With r²SCAN, we obtain for TiPt3Au2 in Cmmm a density of 17.92 g/cm3, an average nearest-neighbor distance ⟨d_NN⟩ of 2.760 Å, a unit cell dimension a of 4.017 Å, a lattice parameter b of 12.14 Å, a c-axis lattice parameter of 3.903 Å and an avg. NN distance at the Pt site (12 neighbors) of 2.822 Å.

Calculations on C2N2O6S2 in C2/c (under 6 GPa pressure) with rVV10 yield an average volume per atom of 10.7 Å³/atom.

Calculations on C15 ZrCo2 in Fd-3m with MACE-MPA-0 (machine-learned potential) yield an average volume per atom of 13.9 Å³/atom. Experiment gives it a volume of 13.89 Å³/atom (diffraction).

With LDA, we obtain for CrFe5Al2 in I4/mmm (-2.4% uniaxial strain along [001]) a density of electronic states g(E) within roughly 0.2 eV on either side of the Fermi level of 0.926 states/eV per atom, a spin polarisation of the electronic states near the Fermi level of 35.58 %, a maximum site-projected spin moment of 2.094 Bohr magnetons, a magnetocrystalline anisotropy energy (MAE, easy axis positive) of -0.011 meV/atom, an E_MCA/V (easy axis positive) of -0.172 MJ/m³ and an orbital moment of the most magnetic element of 0.019 Bohr magnetons.

Calculations on Al5P2AsSb2 in Imm2 (under 3 GPa pressure) with PBEsol yield a computed E_g of 0.76 eV.

With v2-sregTM, we obtain for Mn3B4 in Immm a net spin moment of 0.88 Bohr magnetons per atom.

With PBEsol, we obtain for NaCd2GaO4 in I-42m (remark: doubtful) a static dielectric constant ε_0 of 9.2.

Calculations on FeCoPtNi in Pmmm (under biaxial strain of -0.5% in the (001) plane) with r²SCAN (remark: doubtful) yield an average electron speed at the Fermi level of 4.798 10⁵ m/s.

With HSE06, we obtain for NaBaTiBiO6 in F-43m (under biaxial strain of -1% in the (001) plane) (remark: doubtful) a hole effective mass (harmonic mean over directions) of 1.252 m₀.

Calculations on Sn2H2Cl4 in P21/c (under 1 GPa pressure) with TM yield a hole effective mass (harmonic mean over directions) of 1.800 m₀.

Calculations on Ti6Ga2C in P4/mmm with rSCAN yield a density of electronic states g(E) within roughly 0.2 eV on either side of the Fermi level of 0.962 states/eV per atom.

With r²SCAN, we obtain for Ge6Si5C3 in Cm (at 4 GPa) an average volume per atom of 16.1 Å³/atom.

Calculations on Hf4Pd3Au in Pm with r²SCAN yield a density of electronic states g(E) within roughly 0.2 eV on either side of the Fermi level of 0.796 states/eV per atom.

With r²SCAN+D3(BJ), we obtain for C14H18Br2N2Pd in P-1 (under 6 GPa pressure) an average volume per atom of 8.0 Å³/atom. In the lab, C14H18Br2N2Pd (P-1) at ambient pressure shows a volume of 10.39 Å³/atom (100 K, diffraction).

Calculations on Sc5Fe4Cu in P4/mmm with PBEsol yield a density of electronic states g(E) within roughly 0.2 eV on either side of the Fermi level of 1.077 states/eV per atom, a spin polarisation of the electronic states near the Fermi level of -45.36 % and a maximum site-projected spin moment of 1.084 Bohr magnetons.

Calculations on MnCo4Al5 in P4/mmm (-0.75% uniaxial strain along [100]) with PET-OMat-S (machine-learned potential) yield an average volume per atom of 11.8 Å³/atom.

With PBEsol, we obtain for Co2Ge in Pnma (-1.6% axial strain in the [010] direction) a net spin moment of 0.26 Bohr magnetons per atom.

Calculations on RbLi2CrO4 in I-42m (ferromagnetically ordered) with PBEsol yield an average volume per atom of 13.0 Å³/atom.

Calculations on CoGeO3 in R32 (ferromagnetically ordered) with r²SCAN yield an average volume per atom of 9.7 Å³/atom. In the lab, CoGeO3 (C2/c) shows a volume of 11.11 Å³/atom (diffraction).

Calculations on Mo2Ru3Ni3 in P-6m2 with r²SCAN yield a unit cell dimension a of 5.355 Å, a c-axis lattice parameter of 4.171 Å, a density of 10.76 g/cm3 and an average nearest-neighbor distance ⟨d_NN⟩ of 2.589 Å.

With MACE-MPA-0 (machine-learned potential), we obtain for CaB2S4 in Cccm a lowest Γ-point phonon frequency excluding acoustic modes (imaginary reported as negative) of 70.50 cm^-1.

Calculations on MgLa2HfO6 in R3 with RPA@r²SCAN (remark: doubtful: it includes the strain energy of another functional's geometry) yield a formation energy from the elements of -3.60 eV atom⁻¹.

With r²SCAN+D3(BJ), we obtain for ZnSb2Te in R3m (remark: without LO-TO splitting) a highest Γ-point phonon frequency of 203 cm^-1.

With vdW-DF3-opt2, we obtain for SrBr2 in P63/mmc an average volume per atom of 29.0 Å³/atom. As measured, SrBr2 (P4/n) has a volume of 32.22 Å³/atom (diffraction).

With SCAN, we obtain for L10 TiRh a computed E_g of 0.00 eV. As measured, TiRh (phase not stated) has a band gap of 0 eV (a metal, no gap).

With r²SCAN, we obtain for Ag4Mg5Al in P4/mmm an average volume per atom of 18.2 Å³/atom.

Calculations on Sr7In3O2 in Cmmm (+1% axial strain in the [100] direction) with MACE-MPA-0 (machine-learned potential) yield an average volume per atom of 29.1 Å³/atom.

Calculations on Y2C3N6 in C2/m (+2.4% biaxial strain in the (001) plane, other dimensions held) with r²SCAN (remark: doubtful) yield a hole effective mass (harmonic mean over directions) of 1.615 m₀.

With LDA, we obtain for CdZn in Pm-3m a computed E_g of 0.00 eV.

With PBEsol, we obtain for Pb3ZnS4 in P-43m (on the lattice of Pb3ZnSe4) a median optical transition energy E_med of 3.919 eV.

Calculations on Y2O2Te in I4/mmm (under biaxial strain of -1% in the (110) plane) with optB88-vdW yield a hole effective mass (harmonic mean over directions) of 0.439 m₀, an energy relative to the unstrained structure of 2.095 meV/atom and a mean in-plane stress σ_∥ (positive = tensile) of -1.767 GPa.

Calculations on SrCrF4 in I4/mcm (AFM, alternating (101) planes) with TASK yield a maximum site-projected spin moment of 3.585 Bohr magnetons.